MgCr2O4 in Cmcm
functional: r2SCAN+D3
elastic constant C33: 395 GPa
elastic constant C44: 135 GPa
elastic constant C66: 138 GPa

wurtzite CdSe in P63mc
functional: revTPSS
elastic constant C33: 73.2 GPa
elastic constant C44: 11.8 GPa
elastic constant C66: 12.9 GPa
experiment: C33 = 84.51 GPa (wurtzite, single crystal, 298 K, adiabatic), C44 = 13.15 GPa (single crystal, 298 K), C66 = 14.45 GPa (single crystal, 298 K)

thallium (Tl) in P63/mmc, No. 194
functional: RPBE
elastic constant C33: 36.8 GPa
elastic constant C44: 5.8 GPa
elastic constant C66: 3.3 GPa
experiment: C33 = 52.8 GPa (single crystal, 300 K), C44 = 7.26 GPa (single crystal, 300 K), C66 = 2.7 GPa (hexagonal, single crystal, 298 K)

mullite-type Ga4Bi2O9
functional: HSE06
elastic constant C33: 220 GPa
elastic constant C44: 68.5 GPa
elastic constant C66: 77.0 GPa

chromia (Cr2O3) in R-3c, No. 167
functional: HSE06+D3
elastic constant C33: 379 GPa
elastic constant C44: 168 GPa
elastic constant C66: 115 GPa
experiment: C33 = 362 GPa (eskolaite, 298 K), C44 = 159 GPa (single crystal)

scheelite hafnium germanate
functional: revPBE
elastic constant C33: 268 GPa
elastic constant C44: 62.7 GPa
elastic constant C66: 95.7 GPa

C15 Mo2Zr
functional: PBE+D3
elastic constant C33: 270 GPa
elastic constant C44: 68.0 GPa
elastic constant C66: 68.0 GPa

InTi2C MAX phase
functional: r2SCAN+D3
elastic constant C33: 280 GPa
elastic constant C44: 98.7 GPa
elastic constant C66: 122 GPa

europium iron garnet (Eu3Fe5O12) in Ia-3d, No. 230
functional: PBE
elastic constant C33: 198 GPa
elastic constant C44: 55.3 GPa
elastic constant C66: 55.3 GPa
experiment: C44 = 76.2 GPa (garnet, single crystal, 300 K)

rock-salt calcium selenide
functional: HSE06
elastic constant C33: 111 GPa
elastic constant C44: 28.9 GPa
elastic constant C66: 28.9 GPa

FeAl2O4 in Fd-3m
functional: r2SCAN+D3
remark: D3 may have made this false
elastic constant C33: 280 GPa
elastic constant C44: 116 GPa
elastic constant C66: 116 GPa
experiment: C44 = 133.5 GPa (single crystal, MHz ultrasonics)

LaNiO2 in P4/mmm
functional: PBE0
elastic constant C33: 272 GPa
elastic constant C44: 37.7 GPa
elastic constant C66: 91.8 GPa